Simulation summary

| Formula | Symmetry | System | Functional | Remark | V/N [Å3/atom] | lab value |
|---|---|---|---|---|---|---|
| orthorhombic PtCu₆ | No. 69 | - | EAM (force field) | - | 12.6 | - |
| triclinic Al₂Si₄S₁₁ | No. 2 | - | rev-vdW-DF2 | - | 23.8 | - |
| Li2LaSi2 | P4/mmm | - | r²SCAN | - | 20.7 | - |
| tetragonal MgSc₃Au₂ | No. 123 | - | PET-OMat-S (machine-learned potential) | - | 20.7 | - |
| tetragonal Fe₂Rh₅Pt | No. 139 | +3% biaxial strain in the (001) plane | r²SCAN | - | 14.0 | - |
| tetragonal RuFe₂AlC | No. 123 | spins parallel | N12 | doubtful | 10.9 | - |
| monoclinic C₁₀H₂Cl₂O₂S₂ | No. 14 | at 2 GPa | rVV10 | - | 12.5 | C10H2Cl2O2S2 (P21/c) at ambient pressure: volume = 14.55 Å³/atom (100 K, diffraction) |
| orthorhombic Ca₄SnSiO₈ | No. 65 | - | mBEEF | - | 12.2 | - |
| orthorhombic Ti₃TaC₃ | No. 63 | -0.8% biaxial strain in the (010) plane | GFN1-xTB (tight binding) | - | 10.3 | - |
| trigonal InAl₂NAs₂ | No. 156 | - | PBEsol | - | 19.9 | - |
| cubic BaSi₂ | - | +2.4% biaxial strain in the (001) plane | PBEsol | - | 25.5 | unstrained BaSi2 (P-3m1): volume = 25.20 Å³/atom (diffraction) |
| monoclinic Sn₄Zn₂S₃Se₃ | No. 12 | at 6 GPa | r²SCAN | - | 21.2 | - |
| monoclinic RhAgP₂O₈ | No. 12 | - | PBEsol | doubtful | 12.0 | - |
| tetragonal Zn₂SnSiBi₄ | No. 82 | - | optPBE-vdW | - | 34.3 | - |
| tetragonal YLuSb | No. 129 | - | r²SCAN | - | 27.2 | - |
| orthorhombic Co₂RuNiCu₃ | No. 38 | - | PBEsol | - | 11.2 | - |
| monoclinic Pb₄H₈N₂S₂ | No. 15 | - | rVV10 | - | 16.6 | - |
| C6HF5O | Cc | -2% uniaxial strain along [100] | r2SCAN+D3(BJ)-ATM | - | 11.1 | unstrained C6HF5O (Cc): volume = 12.02 Å³/atom (292 K, diffraction) |
| orthorhombic Sc₂O₃ | No. 61 | +2.4% biaxial strain in the (100) plane | PBEsol | - | 11.6 | unstrained Sc2O3 (Ia-3): volume = 11.96 Å³/atom (diffraction) |
| tetragonal Pb₃BeS₄ | No. 123 | - | MS-B86bl | - | 25.4 | - |
| tetragonal Zn₂VSe₄ | No. 82 | - | r²SCAN | - | 24.3 | - |
| Ru3Pd3Al5Sn | Cmm2 | - | r²SCAN | - | 14.3 | - |
| monoclinic Sr₃MoO₆ | No. 12 | at 20 GPa | PBEsol | - | 12.7 | - |
| orthorhombic Pt₂NiSi | No. 69 | - | PET-OMat-S (machine-learned potential) | - | 13.6 | - |
| orthorhombic Ni₄Sn₃Sb | No. 25 | - | SevenNet-l3i5 (machine-learned potential) | - | 17.4 | - |
| cubic Sr₃MgO₄ | No. 221 | - | r²SCAN | - | 15.7 | - |
| orthorhombic Ag₂CdSnSe₂Te₂ | No. 42 | - | PET-OMat-S (machine-learned potential) | - | 31.9 | - |
| Nb4Zn3 | P6/mmm | - | r²SCAN | - | 16.1 | - |
| cubic NbNi₄Co | No. 216 | - | r²SCAN | - | 11.8 | - |
| tetragonal Au₃Pd | No. 139 | - | r²SCAN | - | 16.8 | - |
| orthorhombic CaLa₂CoBi | No. 74 | +1% biaxial strain in the (001) plane | SevenNet-l3i5 (machine-learned potential) | - | 31.5 | - |
| monoclinic PtZrSe₃Te | No. 6 | +0.75% uniaxial strain along [001] | rev-vdW-DF2 | - | 23.9 | - |